MgPb2ZnSe4 (I-4) by TASK -> calculated E_gap 2.01 eV
Bi4CuPd3Sr2 (No. 115), -0.8% strain applied along the [100] axis by optB86b-vdW -> calculated E_gap 0.00 eV
PbCdMg2SeTe3 (No. 6) by HSE06 -> calculated E_gap 1.77 eV
Sn2HgCdCu4Te8 (No. 38), under 2 GPa by r2SCAN -> calculated E_gap 0.00 eV
Pd3Ni4 (No. 139) by HSE06 -> calculated E_gap 0.00 eV
PdFeP (No. 129) by HSE06 -> calculated E_gap 0.00 eV
SbOCl (No. 129) by HSE06+D3 -> calculated E_gap 2.72 eV
SnNbHf2S8 (No. 10), +1% strain applied along the [001] axis by optB88-vdW -> calculated E_gap 0.00 eV
BiSrRaSbO6 (No. 216) by HSE06 -> calculated E_gap 2.71 eV
Li2BeSnSe4 (I-4) by HSE06 -> calculated E_gap 2.89 eV
InZnY2 (No. 123) by r2SCAN -> calculated E_gap 0.00 eV
chalcopyrite CdSiAs2 (No. 122), under 2 GPa by PBEsol -> calculated E_gap 0.77 eV [experiment: CdSiAs2 (I-42d) at ambient pressure: band gap = 1.6 eV]
SnAg2BaSe2Te2 (No. 42) by HSE06 -> calculated E_gap 0.78 eV
LaErCu2Si2 (P-3m1) by PBEsol -> calculated E_gap 0.00 eV
Ir2W3Zr3 (No. 25) by AM05 -> calculated E_gap 0.00 eV
CoRuSrO6 (No. 162) by r2SCAN -> calculated E_gap 0.00 eV
SrTeWO6 (No. 143), in the unit cell of BaTeWO6 by HSE06 -> calculated E_gap 4.25 eV
PbSrK2I6 (No. 225), in the unit cell of K2CaPbI6 by DD-r2SCANH -> calculated E_gap 4.92 eV
Au2BaSiS3Se (No. 1) by HSE06 -> calculated E_gap 1.82 eV
VZrHfTe6 (No. 8) by PBEsol+DMFT -> calculated E_gap 0.00 eV
Sn7S6Se (No. 148), (11-20) plane strained biaxially by +2.25%, remaining dimensions unchanged by PBEsol -> calculated E_gap 0.00 eV
Lu8AsPS4 (No. 38) by PBEsol -> calculated E_gap 0.00 eV
TlMoOCl4 (No. 5) by rev-vdW-DF2 -> calculated E_gap 0.16 eV
MgSn5O6 (P4mm) by HSE06@PBE -> calculated E_gap 1.13 eV
C20H8Cl4N2 (No. 14), under 1 GPa by HSE06+D3(BJ) -> calculated E_gap 0.87 eV
Ga5In3Se5S3 (No. 156), (0001) in-plane biaxial strain of +0.75% by HSE06+D3(BJ) -> calculated E_gap 1.50 eV
InMg2SbO6 (No. 146), -1% strain applied along the [0001] axis by HSE06 -> calculated E_gap 4.14 eV
Zr5SSe9 (P3m1) by r2SCAN+rVV10 -> calculated E_gap 0.62 eV
NiZrSb (No. 63) by revTPSS -> calculated E_gap 0.00 eV
NiPt2Hf3Si3 (No. 156) by SCAN -> calculated E_gap 1.09 eV
PtSi (P63/mmc) by r2SCAN -> calculated E_gap 0.00 eV [experiment: PtSi (phase not stated): band gap = 0 eV (metallic, no gap)]
Fe2CaSi2 (No. 139), [001] axis strained by -3%, remaining dimensions unchanged by HSE06 -> calculated E_gap 0.00 eV